First-principles data

GGA-PBEsol predicts that Sn3Si7 (space group I-4m2) (remark: without LO-TO splitting) has a highest phonon wavenumber at q = 0 (without LO–TO splitting) of 461 cm^-1.

HSE gives Zn2SnSe4 (space group I-42m) a formation energy per atom of -0.65 eV atom⁻¹.

r²SCAN predicts that Li2GeMoN4 (space group I-4) (ε_biax = +2% in the (001) plane, all other strains zero) (remark: without LO-TO splitting) has a highest phonon wavenumber at q = 0 (without LO–TO splitting) of 919 cm^-1.

GGA-PBEsol predicts that Al6P3AsSb2 (space group P3m1) has a bulk modulus of 69 GPa.

AM05 gives MgTiZnGa (space group Pmmm) an average volume per atom of 15.8 Å^3/atom.

HSE predicts that gold (Au) (uniaxially strained by +0.75% along [111]) has an average volume per atom of 17.6 Å^3/atom. As measured, unstrained Au (Fm-3m) has a volume of 16.96 Å³/atom (diffraction).

HSE predicts that Cs3ClBr2 (space group P-3m1) has an average volume per atom of 47.6 Å^3/atom.

HSE predicts that WAs2 (space group C2/m) (+1% biaxial strain in the (001) plane) has an average volume per atom of 16.9 Å^3/atom.